Computed values

formula; symmetry; case; functional; calculated band-gap energy [eV]; measured
InAlPAs; #156; -2.4% biaxial strain in (0001), no Poisson relaxation; HSE06@PBE; 1.4; -
HfGeSi2O8; Pmmm; -; HSE; 3.6; -
rock-salt CaTe; Fm-3m; -; MS2; 1.9; optical gap 4.1 eV
Sr2TiNbO6; #123; uniaxial strain ∥ [001]: -1.6%; r²SCAN; 0.0; -
Tl2Al2SSe3; #156; [1-100] axis strained by -2.4%, remaining dimensions unchanged; PBE+D3(BJ); 0.7; -
TiSn3Se8; #166; -; HSEsol; 0.5; -
SnZnSeTe; #6; -; HSE; 0.2; -
Pb2TiSiO6; #123; at a pressure of 2.5 GPa; GGA-PBE; 1.5; -